First-principles data

* Bi2PbSe4 (space group R-3m, rhombohedral): r2SCAN+rVV10 cell volume per atom 29.0 Å3/atom
* Ti6Si2B (space group P-62m, hexagonal): PBE cell volume per atom 14.7 Å3/atom; vs expt.: volume = 14.86 Å³/atom (diffraction)
* V2AgCs2O7 (space group Imm2, orthorhombic): r2SCAN cell volume per atom 25.2 Å3/atom
* sodium ferrite (NaFeO2) (space group P21/c, monoclinic): r2SCAN+U cell volume per atom 13.5 Å3/atom; vs expt.: NaFeO2 (Pna21): volume = 13.60 Å³/atom (diffraction)
* Li2CaPb (space group Fm-3m): r2SCAN+rVV10 cell volume per atom 21.1 Å3/atom
* octasulfur monoxide (S8O) (space group Cmc21, orthorhombic): r2SCAN+D4 cell volume per atom 26.0 Å3/atom; vs expt.: S8O (Pca21): volume = 23.66 Å³/atom (diffraction)
* SrWO4 (space group Cmcm): r2SCAN cell volume per atom 16.7 Å3/atom
* Fe2HfSi (space group Fm-3m): r2SCAN cell volume per atom 12.5 Å3/atom
* OsReY (space group P3m1, trigonal): r2SCAN cell volume per atom 18.2 Å3/atom
* VMnAs (space group Amm2): r2SCAN cell volume per atom 14.1 Å3/atom; vs expt.: VMnAs (P4/nmm): volume = 14.97 Å³/atom (diffraction)
* V2Al4O11 (space group P321, trigonal): r2SCAN+rVV10 cell volume per atom 10.8 Å3/atom
* SnMn2Li3As (space group P4/nmm, tetragonal): r2SCAN cell volume per atom 17.8 Å3/atom